DFT results

crystal  symmetry  functional  remark  result  expt.
Mg6CoFe17O31N  P1  HSE06 hybrid DFT  -  theoretical minimum direct band gap 2.07 eV  -
NiAs-type baria  -  HSE06 hybrid DFT  -  theoretical minimum direct band gap 3.84 eV  BaO (NaCl type, Fm-3m): smallest direct gap 3.98 eV (single crystal, 2 K, direct gap at X point)
Ca10(PO4)6S  P-3  HSE06 hybrid DFT  -  theoretical minimum direct band gap 5.20 eV  -
K3SmSb2  I-42d  HSEsol  4f levels left out  theoretical minimum direct band gap 1.70 eV; theoretical E_g (with SOC) 1.61 eV  -
CdIn2GeAs4  I-42m  HSE06 hybrid DFT  -  theoretical minimum direct band gap 0.47 eV  -
Ge2N  Pm  r2SCAN meta-GGA  -  theoretical minimum direct band gap 0.37 eV  -
ZrSeS  P2/m  HSE06 hybrid DFT  -  theoretical minimum direct band gap 1.38 eV; theoretical E_g (with SOC) 1.02 eV  ZrSeS (alloy, P-3m1): band gap 1.32 eV (optical absorption)
Hf3WN6  R3  r2SCAN meta-GGA  -  theoretical minimum direct band gap 2.16 eV  -
orthorhombic-I hafnium(IV) oxide  -  HSE06 hybrid DFT  -  theoretical minimum direct band gap 6.13 eV; theoretical E_g (with SOC) 5.96 eV  HfO2 (monoclinic, P21/c): band gap 5.8 eV; HfO2 (phase not stated): smallest direct gap 5.9 eV
Ba2MgO3  C2/c  HSE06 hybrid DFT  -  theoretical minimum direct band gap 5.08 eV  -
K3Nd2Sb3  C2/m  HSE06 hybrid DFT  4f levels left out  theoretical minimum direct band gap 0.52 eV  -
ThCuAsSe  P21/c  HSE06 hybrid DFT  -  theoretical minimum direct band gap 1.05 eV; theoretical E_g (with SOC) 0.85 eV  -
In3As4F9  R-3m  HSE06 hybrid DFT  -  theoretical minimum direct band gap 0.74 eV; theoretical E_g (with SOC) 0.65 eV  -
Y3ScO6  R-3  HSE06 hybrid DFT  -  theoretical minimum direct band gap 6.22 eV; theoretical E_g (with SOC) 6.20 eV  -
CsRb5Te3  Pnma  HSEsol  -  theoretical minimum direct band gap 2.39 eV; density 3.71 g/cm^3  -
BaLaMnF7  P-1  r2SCAN+U  -  theoretical minimum direct band gap 4.39 eV  -
SrZnAl2S5  Pna21  r2SCAN meta-GGA  -  theoretical minimum direct band gap 3.34 eV  -
ScAlTiO5  P-1  r2SCAN meta-GGA  -  theoretical minimum direct band gap 3.91 eV  -
CuHfSnO5  Cc  r2SCAN+rVV10  -  theoretical minimum direct band gap 0.58 eV  -
ordered LiIn0.5Ga0.5Se2  I-4  HSE06 hybrid DFT  -  theoretical minimum direct band gap 2.88 eV  -
PdSc2O4  I4/mmm  r2SCAN meta-GGA  -  theoretical minimum direct band gap 0.82 eV  -
CaMg(BO3)F  Pnma  HSE06 hybrid DFT  -  theoretical minimum direct band gap 6.40 eV  -
NbSbO4  P21/c  HSE06 hybrid DFT  -  theoretical minimum direct band gap 3.59 eV; density 5.63 g/cm^3; signed distance to the hull of all other phases (positive above) -16 meV per atom  NbSbO4 (Pna21): band gap 3.1 eV (powder); NbSbO4 (stibiocolumbite, Pna21): density 5.728 g/cm³ (calculated from X-ray cell)
Na3Pd2AuSe4  Cm  r2SCAN meta-GGA  -  theoretical minimum direct band gap 1.52 eV  -